According to hybrid DFT (HSE06), triclinic SrAuF5 (P-1) has a calculated band gap of 4.20 eV.
At the HISS+SOC level, rhombohedral Rh4Bi4Se3S (R3) (+0.8% uniaxial strain along [11-20]) shows a calculated smallest direct gap of 1.200 eV, an energy relative to the unstrained cell of 0.689 meV/atom and a uniaxial stress, positive in tension of 1.359 GPa.
At the r2SCAN+rVV10 level, HT-LiCoO2 (+2.4% uniaxial strain along [1-100]) shows a volume of 8.0 Å³ per atom. In the lab, unstrained LiCoO2 (R-3m) shows a volume of 8.06 Å³/atom (diffraction).
According to rMS-RPBEl, hexagonal AgTlTe (P-6m2) (remark: doubtful: it includes the strain energy of another functional's geometry) has an energy relative to the Pnma structure of 9.44 meV/atom.
According to PBEsol+DMFT, rhombohedral BiTiO3 (R-3c) has a largest lasting moment of a d shell in the paramagnet of 0.311 μB, a largest instantaneous moment of a d shell of 1.281 μB and a mass enhancement of the quasiparticles of 1.641.
At the DFT (PBEsol) level, tetragonal Y2Zr4Pt5Rh (I4/mmm) shows a density of 11.82 g/cm³, a mean distance to the nearest neighbour of 2.843 Å, a lattice constant a of 4.719 Å, a lattice constant c of 20.46 Å, a mean distance from Rh to its 13 nearest neighbours of 3.012 Å and a mean distance from Pt to its 13 nearest neighbours of 3.063 Å.
According to AM05+U, hexagonal TiO (P-62m) has a density of states within about 0.2 eV of the Fermi level of 0.114 states/eV per atom.
According to optB88-vdW, W3MoS4O4 (Pm) (-2% uniaxial strain along [100]) has an energy relative to the unstrained cell of 5.944 meV/atom and a uniaxial stress, positive in tension of -6.431 GPa.